Computed values

Q: What does PBE+D3(BJ) give for a 2D slab of ordered InTe0.5Se0.5 [R3m] (1 layer)?
A: The theoretical smallest direct gap is 1.138 eV.

Q: What does PW91 give for a TaGe2Sb(11-20) slab [R3m] (7.3 Å film)?
A: The theoretical band gap is 0.00 eV.

Task: estimate the r2SCAN result for a neutral Ru vacancy in V2MoRu [Fm-3m] (32-atom cell).
Answer: density of states within about 0.4 eV of the Fermi level 0.560 states/eV per atom

Q: What does PBEsol give for an AgBiS(010) slab [Pnma] (8.8 Å film)?
A: The work function is 4.50 eV.

Q: What does optB86b-vdW give for NbWS4 [Cm] (remark: doubtful: it includes the strain energy of another functional's geometry)?
A: The formation energy is -1.11 eV per atom.

Task: estimate the PBE0+D4 result for a neutral phosphorus antisite on the indium site (PIn) (site 5 of 6) in In6P5Sb [P1] (36-atom cell).
Answer: theoretical widest gap near the Fermi level 1.412 eV and theoretical gap between filled and empty levels 1.412 eV
In the lab, In6P5Sb (alloy, F-43m) shows a band gap of 1.03 eV (film, 10 K, fit to optical absorption spectrum).

Task: estimate the WC result for V12FeCoNi2 [Fm-3].
Answer: density of states within about 0.4 eV of the Fermi level 1.016 states/eV per atom

Q: What does PBE+D3(BJ) give for ordered BiTe0.5Se0.5 [P3m1]?
A: The bulk modulus is 42 GPa.

Task: estimate the PW91 result for an aluminum atom occupying a tin lattice site (AlSn) in ordered Sn0.5Ge0.5S0.5Te0.5 [R3m] (1 in 7).
Answer: net spin moment of the cell 0.928 μB and largest spin moment on one atom 0.123 μB

Task: estimate the PET-OMat-S+D3(BJ) (machine-learned potential) result for a 2D slab of MoSeTe [P63mc] (4 layers).
Answer: cleavage energy 0.61 J/m²

Task: estimate the PBE result for a cobalt atom occupying an osmium lattice site (CoOs) in marcasite-type OsAs2 (under +0.5% of biaxial strain in the (010) plane, 1 in 8).
Answer: net spin moment of the cell 1 μB and largest spin moment on one atom 0.727 μB

Q: What does PBEsol give for a neutral hafnium antisite on the aluminum site (HfAl) (site 2 of 4) in Al4HfZrC5 [R3m] (33-atom cell)?
A: The density of states within about 0.4 eV of the Fermi level is 0.131 states/eV per atom.

Task: estimate the WC result for a TiVGeSi3(100) slab [C2] (4.2 Å film) (remark: doubtful: it includes the strain energy of another functional's geometry).
Answer: surface energy 1.77 J/m²

Q: What does AM05 give for a neutral gallium vacancy (VGa) in Ga4As3N [P-43m] (32-atom cell) (remark: doubtful)?
A: The density of states within about 0.4 eV of the Fermi level is 0.332 states/eV per atom.

Task: estimate the r2SCAN+D3(BJ)-ATM result for TaW2Mo2N5 [P3m1].
Answer: density of states within about 0.4 eV of the Fermi level 0.451 states/eV per atom

Q: What does r2SCAN+rVV10 give for an ordered Ta0.5Nb0.5C(110) slab [P4/mmm] (6.7 Å film)?
A: The work function is 3.49 eV.

Task: estimate the PBE0@PBE result for a GeSi2N4(010) slab [P21/m] (5.9 Å film).
Answer: theoretical smallest direct gap 3.727 eV

Q: What does PBEsol give for a neutral aluminum vacancy (VAl) in ordered Nb3Al0.5Ga0.5 [Pm-3] (32-atom cell, from the pure elements)?
A: The formation energy is 4.02 eV.

Task: estimate the PBE result for a PdPt3(111) slab [Pm-3m] (9.1 Å film).
Answer: work function 5.61 eV

Task: estimate the PBEsol result for a neutral tellurium antisite on the germanium site (TeGe) in GeBiTe2 [R-3m] (28-atom cell) (remark: doubtful).
Answer: density of states within about 0.4 eV of the Fermi level 0.504 states/eV per atom

Q: What does HSE06 give for a neutral carbon vacancy (VC) (3-fold site) in ZrSiC2 [P63mc] (32-atom cell) (remark: doubtful)?
A: The net spin moment of the cell is 0.500 μB and the largest spin moment on one atom is 0.054 μB.

Task: estimate the revPBE result for the (100) surface of Pb4SnSeTe4 [Imm2] (9.1 Å film) (remark: doubtful: it includes the strain energy of another functional's geometry).
Answer: surface energy 0.16 J/m²

Task: estimate the PBE result for YTaO4 [P21].
Answer: lattice constant a 5.198 Å, lattice constant b 5.223 Å and lattice constant c 5.426 Å

Task: estimate the PBE result for a Ni(111) slab (16.2 Å film).
Answer: net magnetic moment 0.64 μB per atom

Task: estimate the PBE result for a titanium atom occupying a scandium lattice site (Ti(Sc)) in ScVC2 [R-3m] (25% Ti).
Answer: density of states within about 0.4 eV of the Fermi level 0.301 states/eV per atom

Q: What does MACE-MPA-0 (machine-learned potential) give for Si5C3Ge2 [I-4m2] (remark: doubtful: it relaxed to a cell whose proportions differ from the given one's by over 8%)?
A: The shear modulus (Hill average) is 55.93 GPa, the Young's modulus (Hill average) is 147.0 GPa, the elastic constant C11 is 207.2 GPa, the elastic constant C12 is 72.12 GPa, the elastic constant C13 is 105.7 GPa and the elastic constant C33 is 210.2 GPa.

Q: What does LDA give for a neutral Br-on-I antisite in RbKBrI [R3m] (28-atom cell)?
A: The mean outward shift of the defect site's first shell of neighbours is -0.116 Å and the largest shift of a host atom is 0.123 Å.

Q: What does LDA give for a gallium atom occupying a nickel lattice site (GaNi) (next to 6 Cu and 6 Ni) in CoNi2Cu3 [P3m1] (12.5% Ga)?
A: The density of states within about 0.4 eV of the Fermi level is 0.818 states/eV per atom, the spin polarisation near the Fermi level is -40.18 %, the net spin moment of the cell is 8.083 μB and the largest spin moment on one atom is 1.483 μB.

Task: estimate the PBE result for the (001) surface of NiAl2 [Immm] (12.0 Å film).
Answer: work function 4.11 eV

Task: estimate the r2SCAN result for the (11-20) surface of Cs4CdAsP [R3m] (6.2 Å film).
Answer: mean distance to the nearest neighbour 3.058 Å, distance between the film's outermost nuclei 4.199 Å and shortest distance between two atoms 2.394 Å

Task: estimate the LDA result for CoIr [P4/mmm].
Answer: longitudinal speed of sound in a polycrystal 5.919 km/s, transverse speed of sound in a polycrystal 3.366 km/s and elastic Debye temperature 488.4 K

Q: What does PBE give for Sb2SSeTe [P21/m] (remark: doubtful: the gap is so narrow that the bands may be inverted)?
A: The hole mass (harmonic mean over directions) is 0.201 m_e.